Within r2SCAN, KH2PO4 in Fdd2 is found to have a cell volume per atom of 12.1 Å3/atom. Measurements on KH2PO4 (Fdd2) find a volume of 11.85 Å³/atom (diffraction). Sr3Pd4Si2 in C2/m was studied in r2SCAN, where its electronic density of states at the Fermi level N(EF) equals 0.48 per eV per atom. Within r2SCAN, YScPd4Al2 in P-6m2 is found to have an unscreened free-electron (Drude) plasma energy of 4.88 eV, a lowest principal unscreened plasma frequency of 3.74 eV, a lowest plasmon excitation energy of 12.74 eV, a plasmonic quality factor −ε1/ε2 at 633 nm of 0.48, a percentage of solar radiation absorbed by an opaque slab of 38 % and a T_lum (film thickness 10 nm) of 48 %. Within r2SCAN+rVV10, AsS5F in P1 is found to have an elastic stiffness C11 of 94.4 GPa, an elastic stiffness C12 of 20.1 GPa, an elastic stiffness C13 of 5.1 GPa, an elastic stiffness C22 of 42.0 GPa, an elastic stiffness C23 of 10.1 GPa and an elastic stiffness C33 of 18.4 GPa.